{"formula": "magnesium titanate", "sg": "R-3c", "xc": "PBEsol", "energy of formation [eV per atom]": -2.91, "observed": "MgTiO3 (R-3): formation enthalpy = -1570 kJ/mol, or -3.26 eV/atom (298 K, Kubaschewski's thermochemical tables)"}
{"formula": "Nb2Ni2GeSi", "sg": "Pmc21", "xc": "PET-OMat-S (machine-learned potential)", "energy of formation [eV per atom]": -0.61}
{"formula": "Au2TaSe", "sg": "R-3m", "xc": "rVV10", "remark": "doubtful: it includes the strain energy of another functional's geometry", "energy of formation [eV per atom]": 0.31}
{"formula": "Ge6Si3C", "sg": "R3m", "xc": "PBEsol", "energy of formation [eV per atom]": 0.27}
{"formula": "Pb2Sn2MgS5", "sg": "R3m", "xc": "vdW-DF-cx", "remark": "doubtful: it includes the strain energy of another functional's geometry", "energy of formation [eV per atom]": -0.91}
{"formula": "Cu3AsSe4", "sg": "Pmn21", "xc": "PBEsol", "energy of formation [eV per atom]": -0.12, "observed": "Cu3AsSe4 (I-42m): formation enthalpy = -146.3 kJ/mol (powder, 298 K, EMF)"}
{"formula": "cupric oxide", "sg": "Cmce", "case": "started as Cmce", "xc": "LDA", "remark": "doubtful: it includes the strain energy of another functional's geometry", "energy of formation [eV per atom]": -0.61, "observed": "CuO (C2/c): formation enthalpy = -157 kJ/mol (298 K)"}
{"formula": "NaAu3MnTe4", "sg": "P-43m", "xc": "SevenNet-0 (machine-learned potential)", "energy of formation [eV per atom]": -0.26}
{"formula": "InGaN2", "sg": "P-3m1", "xc": "HSE06", "remark": "doubtful: it includes the strain energy of another functional's geometry", "energy of formation [eV per atom]": 0.05}
{"formula": "Lu2C", "sg": "P-3m1", "xc": "LDA", "energy of formation [eV per atom]": -0.34}
{"formula": "Cu2InBSe4", "sg": "Ama2", "xc": "r2SCAN", "energy of formation [eV per atom]": -0.31}
{"formula": "ScPt5As", "sg": "P4/mmm", "xc": "r2SCAN", "energy of formation [eV per atom]": -0.82}
{"formula": "Pd7Ge", "sg": "Fm-3m", "xc": "r2SCAN", "energy of formation [eV per atom]": -0.19}
{"formula": "Pd2AuTl", "sg": "Pm-3m", "xc": "SCAN", "remark": "doubtful: it includes the strain energy of another functional's geometry", "energy of formation [eV per atom]": -0.13}
{"formula": "Ta3Cd2", "sg": "I4/mmm", "xc": "SCAN", "remark": "doubtful: it includes the strain energy of another functional's geometry", "energy of formation [eV per atom]": 0.17}
{"formula": "Hf4Te5S", "sg": "C2/m", "xc": "r2SCAN", "energy of formation [eV per atom]": -1.02}
{"formula": "Rh3Co2", "sg": "Cmmm", "xc": "r2SCAN", "remark": "doubtful", "energy of formation [eV per atom]": 0.02}
{"formula": "LaYAl2O6", "sg": "Pmma", "case": "Pmma order with 67% unlike pairs", "xc": "TPSS", "remark": "doubtful: it includes the strain energy of another functional's geometry", "energy of formation [eV per atom]": -3.42}
{"formula": "Mn3FeHg2Al2", "sg": "Fmmm", "xc": "HSE06", "remark": "doubtful", "energy of formation [eV per atom]": -0.02}
{"formula": "Sn5Se4Te", "sg": "I4/mmm", "xc": "PBEsol", "energy of formation [eV per atom]": -0.40}
{"formula": "Cs3Ag2Cl3IBr", "sg": "I-4m2", "xc": "rVV10", "remark": "doubtful: it includes the strain energy of another functional's geometry", "energy of formation [eV per atom]": -1.45}
{"formula": "Mg5Zn2Se3Te4", "sg": "R3m", "xc": "r2SCAN-L", "remark": "doubtful: it includes the strain energy of another functional's geometry", "energy of formation [eV per atom]": -1.01}
{"formula": "K2AgRhCl6", "sg": "Fm-3m", "xc": "OFR2", "energy of formation [eV per atom]": -1.27}
{"formula": "SnGeO4", "sg": "I-4m2", "xc": "OFR2", "energy of formation [eV per atom]": -1.60}
{"formula": "C14H4Cl6N4", "sg": "P-1", "xc": "r2SCAN+D3(BJ)", "energy of formation [eV per atom]": -0.05}
{"formula": "Mn3Fe2Ni2", "sg": "R3m", "xc": "LDA", "remark": "doubtful: it includes the strain energy of another functional's geometry", "energy of formation [eV per atom]": 0.00}
{"formula": "silver gallium selenide", "sg": "Ibam", "xc": "SCAN", "remark": "doubtful: it includes the strain energy of another functional's geometry", "energy of formation [eV per atom]": -0.39, "observed": "AgGaSe2 (I-42d): formation enthalpy = -239.4 kJ/mol (298 K, EMF)"}
{"formula": "InSbTe3", "sg": "Cmm2", "xc": "r2SCAN+D3(BJ)", "energy of formation [eV per atom]": -0.23}
{"formula": "Ti4FeCo3", "sg": "I4/mmm", "case": "I4/mmm order with 50% unlike pairs", "xc": "BEEF-vdW", "remark": "doubtful: it includes the strain energy of another functional's geometry", "energy of formation [eV per atom]": -0.37}
{"formula": "Y2Al3Si2", "sg": "C2/m", "xc": "PET-OMat-S (machine-learned potential)", "energy of formation [eV per atom]": -0.53}
{"formula": "Ca5Au4Cd", "sg": "P4/mmm", "xc": "r2SCAN", "energy of formation [eV per atom]": -0.73}
{"formula": "lithium hexafluorogermanate", "sg": "P321", "xc": "SCAN", "remark": "doubtful: it includes the strain energy of another functional's geometry", "energy of formation [eV per atom]": -2.98}